Calculated properties

At the PBEsol level, InCu$_2$LaO$_4$ [P$\bar{3}$m1, No. 164] (biaxially strained by +3% in the (0001) plane) (remark: doubtful: the gap is so narrow that the bands may be crossed or inverted) shows a calculated smallest direct gap of 0.299 eV.

According to MACE-MPA-0 (machine-learned potential), Cu2GeS3 [Imm2] has a minimum optical phonon frequency ω$_{min}$ at the Γ point (imaginary modes negative) of 71.67 cm-1.

At the PBEsol+SOC level, NaLiScMnSe4 [P2/m] (remark: doubtful: it includes the strain energy of another functional's geometry) shows a mixing energy relative to Li$_2$ScMnSe$_4$ and Na$_2$ScMnSe$_4$ in the P2/m structure of 22.36 meV/atom.

At the HSE06+D3(BJ) level, vanadium(V) sulfide (V$_2$S$_5$) [P2$_1$/m, No. 11] (+1% equibiaxial strain in (001), other strain components zero) shows a calculated band gap of 0.51 eV.

According to optB88-vdW, CdZnGe$_2$Bi$_4$ [I$\bar{4}$, No. 82] has an electronic DOS in a window of about ±0.2 eV centered on the Fermi energy of 0.160 states/eV per atom.

According to PBEsol+D3, Zn$_3$HgSe$_2$Te$_2$ [R3m, No. 160] (uniaxially strained by +1% along [1$\bar{1}$00]) has a V/N of 26.6 Å³/atom.

According to r²SCAN, Zn$_2$HgCdTe$_4$ [Amm2, No. 38] has a heat of formation of -0.46 eV per atom.

At the PET-OMat-S (machine-learned potential) level, ordered Si$_{0.4375}$Ge$_{0.5625}$ [P3m1, No. 156] (+2.4% strain along the [0001] axis, no transverse cell relaxation) shows a minimum optical phonon frequency ω$_{min}$ at the Γ point (imaginary modes negative) of 38.13 cm-1.

At the HSE06 level, GaAlIn4P2As4 [Cm] (+1.5% biaxial strain in the (001) plane) shows a longest As bond length in the first coordination shell of 2.677 angstrom and a (001) out-of-plane strain of -0.790 %.

According to HSE06+D3(BJ), vulcanite cupric telluride [Pmmn, No. 59] has a V/N of 20.4 Å³/atom. Experimentally, it has a volume of 21.37 Å³/atom (diffraction).

At the PET-OMat-S (machine-learned potential) level, AlRhF$_6$ [R$\bar{3}$, No. 148] (remark: without LO-TO splitting) shows a highest phonon wavenumber at q = 0 (without LO–TO splitting) of 628 cm-1.

According to PBEsol, Heusler InCu$_2$Sc [Fm$\bar{3}$m, No. 225] has a V/N of 15.8 Å³/atom. In the lab, it shows a volume of 16.09 Å³/atom (diffraction).